Q: What does TPSS give for Zr<sub>2</sub>TiGeO<sub>8</sub> [Cm]?
A: The calculated smallest direct gap is 3.683 eV.

Q: What does HSE06 give for orthorhombic CaCl<sub>2</sub> [Pnnm]?
A: The calculated smallest direct gap is 7.102 eV.
Experimentally, it has a band gap of 10.5 eV (single crystal, XPS and quantum yield).

Q: What does PBEsol give for Mg<sub>3</sub>Zn<sub>4</sub>O<sub>7</sub> [Imm2] (sheared by +0.75% between the [010] and [100] axes)?
A: The calculated smallest direct gap is 1.576 eV.

Q: What does GW (G₀W₀@PBEsol) give for moissanite-6H (SiC)?
A: The calculated smallest direct gap is 4.059 eV.
In experiments on SiC (cubic, F-43m), the smallest direct gap is 6.0 eV (300 K).

Q: What does GW (G₀W₀@PBE) give for Ga<sub>2</sub>AlN<sub>3</sub> [Immm] (-3% uniaxial strain parallel to [100])?
A: The calculated smallest direct gap is 2.721 eV.
In experiments on Ga2AlN3 (alloy, P63mc), the band gap is 4.09 eV (film, photoluminescence peak).

Task: estimate the PBE0@PBE result for Mg<sub>2</sub>CdZnO<sub>4</sub> [P4mm] (+1.6% uniaxial strain parallel to [110]).
Answer: calculated smallest direct gap 4.337 eV

Task: estimate the PBE0 result for Sc<sub>2</sub>YGaSiO<sub>8</sub> [Cm].
Answer: calculated smallest direct gap 6.037 eV

Q: What does RPBE give for Mg2Cd4ZnS7 [R-3m] (+2% biaxial strain in the (0001) plane)?
A: The calculated smallest direct gap is 0.814 eV.

Task: estimate the HSE06@PBE result for Al<sub>2</sub>BN<sub>3</sub> [P6<sub>3</sub>mc] (under an applied pressure of 8 GPa).
Answer: calculated smallest direct gap 6.349 eV

Q: What does HSE03 give for MgCdZnO3 [P3m1]?
A: The calculated smallest direct gap is 1.799 eV.

Task: estimate the PBE result for corundum-type Ga<sub>2</sub>O<sub>3</sub>.
Answer: calculated smallest direct gap 2.673 eV
As measured, it has a smallest direct gap of 5.3 eV (α (corundum)).

Task: estimate the PBE+D3(BJ) result for MoSeTe [R3m].
Answer: calculated smallest direct gap 1.303 eV

Task: estimate the PW91 result for GaAl2NP2 [I-4m2].
Answer: calculated smallest direct gap 0.391 eV

Task: estimate the optB88-vdW result for Pb<sub>2</sub>BiTaO<sub>6</sub> [Fm-3m].
Answer: calculated smallest direct gap 1.085 eV

Task: estimate the PBE+D3(BJ) result for NaAgN2O4 [Cm].
Answer: calculated smallest direct gap 1.708 eV

Task: estimate the PBE+D3 result for InB<sub>2</sub>P<sub>3</sub> [R3] (+1% (11-20) biaxial strain).
Answer: calculated smallest direct gap 0.588 eV

Q: What does LAK give for ScInN2 [P4/mmm]?
A: The calculated smallest direct gap is 1.554 eV.

Task: estimate the r²SCAN+D3(BJ) result for GaS [R3m] (+3.6% uniaxial strain parallel to [0001]).
Answer: calculated smallest direct gap 2.385 eV
Experimentally, unstrained GaS (P63/mmc) has a smallest direct gap of 2.92 eV (modulated reflectance at room temperature).

Task: estimate the HSE06@PBE result for ferroelectric orthorhombic ZrO<sub>2</sub> ((001)-plane biaxial strain: -3%, cell clamped out of plane).
Answer: calculated smallest direct gap 5.957 eV
In the lab, unstrained ZrO2 (monoclinic, P21/c) shows a smallest direct gap of 5.3 eV (electron energy loss spectroscopy).

Q: What does PBEsol give for La<sub>2</sub>WO<sub>6</sub> [I-42m] (+1% (001) biaxial strain)?
A: The calculated smallest direct gap is 4.185 eV.

Q: What does HSE03 give for Zn<sub>2</sub>SeTe [R3m]?
A: The calculated smallest direct gap is 1.259 eV.
In the lab, ZnSe0.5Te0.5 (alloy, F-43m) shows a band gap of 2.12 eV.

Q: What does vdW-DF-cx give for Pb<sub>3</sub>Zr<sub>2</sub>TiO<sub>9</sub> [Amm2] (-0.5% (001) biaxial strain)?
A: The calculated smallest direct gap is 2.869 eV.

Task: estimate the HSE06@PBE result for KLiNb2O6 [R3].
Answer: calculated smallest direct gap 4.491 eV

Task: estimate the RPBE result for Cu<sub>2</sub>InAlO<sub>4</sub> [P-3m1] (under uniaxial strain of +3.6% in the [1-100] direction, other dimensions fixed).
Answer: calculated smallest direct gap 1.188 eV